{"compound": "NiO8ICl", "space_group": "R3", "system": "sheet, 2 layers", "method": "DFT-LDA", "net magnetic moment μ [μB/atom]": 0.18}
{"compound": "FeS2Te2V", "space_group": "Cm, #8", "method": "PBE+D3(BJ)", "net magnetic moment μ [μB/atom]": 0.13}
{"compound": "L12 FePd3", "system": "(111) surface plane, 8.8 Å thick", "method": "GGA-PBEsol", "net magnetic moment μ [μB/atom]": 1.05}
{"compound": "hcp nickel", "space_group": "P63/mmc, #194", "method": "DFT-LDA", "net magnetic moment μ [μB/atom]": 0.58, "lab value": "Ni (Fm-3m): saturation moment per atom 0.616 μB"}
{"compound": "CoTiO3", "space_group": "R-3", "system": "(0001) surface, 14.0 Å film", "method": "r²SCAN", "net magnetic moment μ [μB/atom]": 0.60}
{"compound": "cerium oxytelluride", "space_group": "I4/mmm, #139", "system": "(101) surface plane, 3.9 Å thick", "method": "PBE+D3(BJ)", "net magnetic moment μ [μB/atom]": 0.40}
{"compound": "B8FeReTh2", "space_group": "Amm2, #38", "method": "SCAN", "net magnetic moment μ [μB/atom]": 0.21}
{"compound": "cobalt", "space_group": "Fm-3m, #225", "system": "(111) surface plane, 6.1 Å thick", "method": "GGA-PBE", "net magnetic moment μ [μB/atom]": 1.69}